## kagome LuMn$_{6}$Sn$_{6}$ (P6/mmm)
r2SCAN results
net magnetic moment μ: 1.3 Bohr magnetons per atom

## CoAlCu$_{2}$ intermetallic (P4mm), on the lattice of CoNiCu2
PBE results
net magnetic moment μ: 0.1 Bohr magnetons per atom

## In2Mn2N3Cl3 (P-6m2)
HSE06 results
net magnetic moment μ: 0.7 Bohr magnetons per atom

## KCoSi3O8 (P-1)
PBE+U results
net magnetic moment μ: 0.0 Bohr magnetons per atom

## NaPtFeO$_{3}$ (sodium platinum iron oxide) (Fddd)
r2SCAN results
net magnetic moment μ: 0.0 Bohr magnetons per atom

## CoCu intermetallic (P3m1)
WC results
net magnetic moment μ: 0.8 Bohr magnetons per atom

## NiAs-type manganese monoantimonide
PBEsol results
remark: not the ground state
net magnetic moment μ: 0.0 Bohr magnetons per atom
experiment: saturation moment per atom = 1.75 μB (NiAs type, extrapolated to 0 K)

## RhFe$_{4}$ intermetallic (R-3m)
WC results
net magnetic moment μ: 2.0 Bohr magnetons per atom
experiment: Fe0.8Rh0.2 (alloy): saturation moment per atom = 2.42 μB

## Sr3FeGe2O8 (C2/c)
r2SCAN results
net magnetic moment μ: 0.3 Bohr magnetons per atom

## EuScMn$_{4}$P$_{4}$ (europium scandium manganese phosphide) (P2/m), +0.8% uniaxial strain along [010]
PBEsol results
net magnetic moment μ: 1.4 Bohr magnetons per atom

## Mn2HgTe3 (I-4m2), spins ferromagnetic
PBEsol results
net magnetic moment μ: 1.6 Bohr magnetons per atom

## Ca$_{3}$Mn$_{2}$FeGe$_{6}$ (calcium manganese iron germanide) (Immm)
PBE results
net magnetic moment μ: 0.3 Bohr magnetons per atom

## Co$_{3}$Zn$_{2}$O$_{8}$ (cobalt zinc oxide) (P6$_{3}$mc), +1% biaxial strain in the (0001) plane, other dimensions held
r2SCAN results
net magnetic moment μ: 0.2 Bohr magnetons per atom

## Ag2Ni5Ge4O14 (P-1)
PBE+U results
net magnetic moment μ: 0.1 Bohr magnetons per atom

## Ti$_{2}$VCo$_{3}$Si$_{3}$ (titanium vanadium cobalt silicide) (Amm2)
PBE results
net magnetic moment μ: 0.1 Bohr magnetons per atom

## ordered CoW$_{0.5}$Mo$_{0.5}$O$_{4}$ (P2), -1.2% uniaxial strain along [100]
PBE results
net magnetic moment μ: 0.5 Bohr magnetons per atom

## B2 MnPd (Pm-3m), +2% uniaxial strain along [001]
r2SCAN results
net magnetic moment μ: 0.0 Bohr magnetons per atom

## FeB$_{2}$SnO$_{6}$ (P-1)
r2SCAN results
net magnetic moment μ: 0.4 Bohr magnetons per atom

## K$_{3}$YNi$_{2}$O$_{6}$ (potassium yttrium nickel oxide) (Pnnm)
r2SCAN results
net magnetic moment μ: 0.0 Bohr magnetons per atom

## PbRu$_{2}$ZrO$_{6}$ (lead ruthenium zirconium oxide) (P4/mmm)
HSE06 results
net magnetic moment μ: 0.2 Bohr magnetons per atom

## pyrophanite (manganese metatitanate) (R-3), -3% biaxial strain in the (0001) plane
PBEsol results
net magnetic moment μ: 0.0 Bohr magnetons per atom

## iron palladium (P6$_{3}$/mmc), +2% biaxial strain in the (0001) plane
TPSS results
net magnetic moment μ: 1.6 Bohr magnetons per atom
experiment: unstrained FePd (alloy, Fm-3m): saturation moment per atom = 1.685 μB (magnetic induction)

## Pb2RuSnO6 (P4/mmm, tetragonal)
PBE results
net magnetic moment μ: 0.2 Bohr magnetons per atom

## EuZn$_{2}$Ge$_{2}$ (europium zinc germanide) (P4/nmm), +4.5% biaxial strain in the (110) plane, other dimensions held
PBEsol results
net magnetic moment μ: 1.4 Bohr magnetons per atom
experiment: unstrained EuZn2Ge2 (I4/mmm): saturation moment per atom = 1.32 μB (powder, in a saturating field, 2 K, magnetization at 5.5 T)

## GdCo$_{2}$Ni$_{2}$B (gadolinium cobalt nickel boride) (Cmm2)
PBE+U results
net magnetic moment μ: 0.9 Bohr magnetons per atom

## C14 TiFe$_{2}$
rVV10 results
net magnetic moment μ: 0.4 Bohr magnetons per atom

## AuCrTe$_{2}$ (gold chromium telluride) (P-3m1)
PBEsol results
net magnetic moment μ: 0.8 Bohr magnetons per atom

## CoZnTe$_{2}$ (cobalt zinc telluride) (R3m), +1.5% uniaxial strain along [1-100]
PBE results
net magnetic moment μ: 0.5 Bohr magnetons per atom

## fcc nickel
PBEsol results
net magnetic moment μ: 0.6 Bohr magnetons per atom
experiment: saturation moment per atom = 0.6 μB (fcc)

## VCr3C4 (Pmmm), on the lattice of VCr3N4
PBE results
net magnetic moment μ: 0.5 Bohr magnetons per atom

## HfVO$_{4}$ (hafnium vanadium oxide) (P-4m2)
vdW-DF results
net magnetic moment μ: 0.2 Bohr magnetons per atom

## beta-NiMn, on the lattice of NiAl
r2SCAN results
net magnetic moment μ: 2.3 Bohr magnetons per atom